DFT results

DFT (PBE) gives TiO₂ [Pnma, No. 62] a cell parameter a of 5.977 Å, a b of 3.771 Å and a lattice parameter c of 9.052 Å.
DFT (PBEsol) gives a neutral Zr-on-Hf antisite in HfZrTiN3 [Imm2] (30-atom cell) a mean outward relaxation of the nearest neighbours around the defect of 0.029 Å and a largest displacement magnitude among host-lattice atoms of 0.034 Å.
DFT (PBE) predicts that ordered Ge₀.₃₇₅Si₀.₆₂₅ [P1, No. 1] has a cell parameter a of 3.945 Å, a b of 6.825 Å and a lattice parameter c of 6.826 Å.
DFT-LDA predicts that neutral As on the P site (As_P) (site 2 of 5) in Ga₆P₅As [P3m1, No. 156] (36-atom supercell, referenced to the pure elements) (remark: doubtful) has an energy of formation of 0.17 eV.
DFT (PBEsol) predicts that In₃P₂As [I4̄m2, No. 119] (remark: without LO-TO splitting) has a highest optical phonon frequency at Γ of 318 cm-1.
DFT-LDA predicts that Mo substituting for V in V2N3 [P-3m1] (1 in 14) (remark: doubtful: it includes the strain energy of another functional's geometry) has a substitution energy of 1.07 eV.
r2SCAN meta-GGA gives the (111) surface of HfIr3 [Pm-3m] (9.1 Å film) a calculated energy band gap of 0.00 eV.
DFT (PBEsol) predicts that RuCu(101̄0) surface [R3̄m, No. 166] (film 3.8 angstroms in thickness) has a γ_surf of 2.57 J/m2.
DFT (PBEsol) gives neutral Pt on the Au site (Pt_Au) in Pt₃Au [C2/c, No. 15] (32-site supercell, μ_Pt at the Pt-rich limit) an energy of formation of 0.07 eV.
DFT (PBEsol) predicts that the (100) surface of ZrTiO4 [Pmma] (9.7 Å film) has a nearest-neighbor distance averaged over all atoms of 1.937 Å, a slab thickness between the outermost nuclei of 8.666 Å and a smallest interatomic separation of 1.785 Å.
r2SCAN meta-GGA gives substitutional Rb on the Cs site (Rb_Cs) in CsTaTe₃ [P6₃/mmc, No. 194] (1 of 6 replaced) (remark: doubtful: the cells may differ in a second way, such as a distortion that only some of them made, so their differences needn't come from the stated change) a D(E) averaged from about 0.4 eV below to about 0.4 eV above EF of 0.333 states/eV per atom.
In experiments on GeSe (Pnma), the electron affinity is 4.27 eV (ionisation energy less the band gap). rSCAN gives an ultrathin sheet of rhombohedral GeSe (1-layer) (remark: doubtful) an EA of 3.77 eV.
When In0.75Ga0.25P (P63mc) is measured, the band gap is 1.6 eV (nanostructure, 10 K, photoluminescence assigned to band-to-band emission). HSE06@PBE predicts that the (010) surface of In3GaP4 [Cm] (10.2 Å film) has a calculated Eg^dir of 2.035 eV.
DFT (PBE) gives the (0001) surface of beta-Si3N4 [P63/m] (7.3 Å film) an ionization energy of 5.78 eV.
TASK predicts that Mg₃ZnS₃Se [Pmm2, No. 25] has an electron effective mass m* of 0.33 m₀.
DFT (PBEsol) predicts that TiNb₂CN₂(010) surface [Imm2, No. 44] (film 8.7 angstroms in thickness) has a D(E) averaged from about 0.2 eV below to about 0.2 eV above EF of 0.462 states/eV per atom.
DFT (PBE) gives N substituting for C (site 1 of 4) in 8H-SiC [P63mc] (4.17% N) a cell parameter a of 3.091 Å, a lattice parameter c of 20.20 Å, a mean dopant–neighbour distance over the 4 closest atoms of 1.920 Å and a per-atom volume change ΔV/V0 of -0.468 %.
HSEsol gives Janus SnSSe [P3m1, No. 156] a calculated Eg^dir of 1.994 eV.
r2SCAN meta-GGA gives PbSbS₂Br(100) surface [C2/m, No. 12] (film 6.8 angstroms in thickness) an ionization energy of 5.35 eV.
HSE06@PBE predicts that a neutral Ge interstitial (Geᵢ) in Ge₂SiN₄ [Cc, No. 9] (28 atoms/cell) has a calculated widest band gap in the vicinity of the Fermi level of 1.766 eV and a calculated energy gap between occupied and unoccupied states of 1.766 eV.
DFT-LDA gives ordered Si₁.₅Ge₀.₅C(100) surface [I4̄m2, No. 119] (film 8.2 angstroms in thickness) (remark: doubtful: it includes the strain energy of another functional's geometry) a γ_surf of 1.55 J/m2.
r2SCAN meta-GGA predicts that a neutral W-on-Ti antisite (next to 4 Mo, 6 Si and 2 Ti) in Ti2WMoSi4 [Pmm2] (32-atom cell) has a D(E) averaged from about 0.4 eV below to about 0.4 eV above EF of 0.409 states/eV per atom.
PBE+rVV10L gives the (100) surface of CoFe [Cmmm] (8.4 Å film) (remark: doubtful) a spin polarization near the Fermi level of -70.03 %.
DFT-LDA predicts that YScAl₂N₄ [Pmmm, No. 47] has an enthalpy of formation of -1.57 eV/atom.